CdZnSeTe (P3m1), -1.5% uniaxial strain along [1-100] by PET-MAD-S 1.6 (machine-learned potential) (remark: without LO-TO splitting) => top zone-centre optical mode 202 cm^-1
monoclinic Sc2GaAl3N6 (C2/m) by PET-OMat-S (machine-learned potential) (remark: without LO-TO splitting) => top zone-centre optical mode 726 cm^-1
rhombohedral Mg2SbCl (R3m) by PBE+D3(BJ) (remark: without LO-TO splitting) => top zone-centre optical mode 299 cm^-1
hexagonal Cs2YAsSe (P-6m2), +2.4% uniaxial strain along [11-20], other dimensions held by DFT (PBEsol) (remark: without LO-TO splitting) => top zone-centre optical mode 211 cm^-1
cubic AgI (F-43m), -3% biaxial strain in the (001) plane by DFT (PBE) (remark: without LO-TO splitting) => top zone-centre optical mode 99 cm^-1; vs measured: AgI (P63mc): highest zone-centre phonon = 112 cm⁻¹ (nanostructure, Raman scattering)
B2 HfRu (Pm-3m), -3% biaxial strain in the (110) plane, other dimensions held by MACE-MPA-0 (machine-learned potential) (remark: without LO-TO splitting) => top zone-centre optical mode 183 cm^-1
monoclinic Hf2TaTiSi4 (Pm) by SevenNet-0 (machine-learned potential) (remark: without LO-TO splitting) => top zone-centre optical mode 382 cm^-1
rhombohedral AlBNSb (R3m) by PET-OMat-S (machine-learned potential) (remark: without LO-TO splitting) => top zone-centre optical mode 804 cm^-1
tetragonal CsBr2F (P4/mmm) by PET-MAD-S 1.6 (machine-learned potential) (remark: without LO-TO splitting) => top zone-centre optical mode 287 cm^-1
rhombohedral LaAlH6 (R-3m), +1% biaxial strain in the (0001) plane, other dimensions held by DFT (PBEsol) (remark: without LO-TO splitting) => top zone-centre optical mode 1600 cm^-1
rhombohedral AlGaZnO4 (R3m) by DFT (PBE) (remark: without LO-TO splitting) => top zone-centre optical mode 696 cm^-1
In4PAs3 (Cmm2) by GFN1-xTB (tight binding) (remark: without LO-TO splitting) => top zone-centre optical mode 332 cm^-1
rhombohedral In5P2As2Sb (R3m) by SevenNet-0 (machine-learned potential) (remark: without LO-TO splitting) => top zone-centre optical mode 307 cm^-1
orthorhombic ordered Mg0.5Zn0.5O (Cmmm), -0.8% biaxial strain in the (001) plane by PBE+D3 (remark: without LO-TO splitting) => top zone-centre optical mode 598 cm^-1
Sn4CdS5 (I-4m2) by SevenNet-0 (machine-learned potential) (remark: without LO-TO splitting) => top zone-centre optical mode 264 cm^-1
tetragonal Pb2SnTiO6 (P4/mmm) by MACE-MPA-0 (machine-learned potential) (remark: without LO-TO splitting) => top zone-centre optical mode 725 cm^-1
trigonal Hg4SSeTe2 (P3m1) by Stillinger-Weber (force field) (remark: without LO-TO splitting) => top zone-centre optical mode 323 cm^-1
orthorhombic K2S3 (Cmc21), -3% biaxial strain in the (001) plane by r²SCAN+D3(BJ)-ATM (remark: without LO-TO splitting) => top zone-centre optical mode 469 cm^-1
monoclinic Ga2Al2PSb3 (Pm), +2.25% biaxial strain in the (001) plane, other dimensions held by MACE-MPA-0+D3(BJ) (machine-learned potential) (remark: without LO-TO splitting) => top zone-centre optical mode 381 cm^-1
Ga6AsSb5 (Cm) by PET-MAD-S 1.6 (machine-learned potential) (remark: without LO-TO splitting) => top zone-centre optical mode 238 cm^-1
rhombohedral ZnHfO3 (R3c) by DFT (PBE) (remark: without LO-TO splitting) => top zone-centre optical mode 737 cm^-1
orthorhombic ordered Zr0.5Ti0.5O2 (Cmmm), +1.5% shear strain between [100] and [010] by PET-OMAD-S (machine-learned potential) (remark: without LO-TO splitting) => top zone-centre optical mode 772 cm^-1; vs measured: unstrained Zr0.5Ti0.5O2 (alloy, Pbcn): highest zone-centre phonon = 799 cm⁻¹ (Raman spectroscopy)
orthorhombic Na2FeO4 (Cmcm), -2.4% biaxial strain in the (001) plane, other dimensions held by DFT (PBE) (remark: without LO-TO splitting) => top zone-centre optical mode 889 cm^-1
InCu7O4 (P2/m) by MACE-MPA-0 (machine-learned potential) (remark: without LO-TO splitting) => top zone-centre optical mode 590 cm^-1
SnPbSe2 (R-3m), -3.6% biaxial strain in the (10-10) plane, other dimensions held by DFT (PBE) (remark: without LO-TO splitting) => top zone-centre optical mode 152 cm^-1
wurtzite Si0.5Ge0.5 (P63mc), +3.6% biaxial strain in the (0001) plane by MACE-MPA-0 (machine-learned potential) (remark: without LO-TO splitting) => top zone-centre optical mode 291 cm^-1; vs measured: Si0.5Ge0.5 (diamond-type random alloy, Fd-3m): highest zone-centre phonon = 490 cm⁻¹ (film, 300 K, Raman scattering)
tetragonal NbP (I41md), +3% biaxial strain in the (110) plane by SevenNet-0 (machine-learned potential) (remark: without LO-TO splitting) => top zone-centre optical mode 304 cm^-1; vs measured: unstrained NbP (I41md): highest zone-centre phonon = 391 cm⁻¹ (single crystal, Raman at room temperature)
tetragonal Y2ScAlO6 (P4/mmm) by SevenNet-l3i5 (machine-learned potential) (remark: without LO-TO splitting) => top zone-centre optical mode 792 cm^-1
trigonal ordered In0.5Ga0.5P (P3m1) by DFT-LDA (remark: without LO-TO splitting) => top zone-centre optical mode 365 cm^-1; vs measured: In0.5Ga0.5P (alloy, F-43m): highest zone-centre phonon = 372 cm⁻¹ (infrared transmission)
NaScW2O8 (I-4) by PET-MAD-S 1.6 (machine-learned potential) (remark: without LO-TO splitting) => top zone-centre optical mode 928 cm^-1
orthorhombic Sn2PbSi (Pmm2) by PET-OMat-S (machine-learned potential) (remark: without LO-TO splitting) => top zone-centre optical mode 289 cm^-1
Ti2CoCu (P4/mmm) by DFT (PBEsol) (remark: without LO-TO splitting) => top zone-centre optical mode 237 cm^-1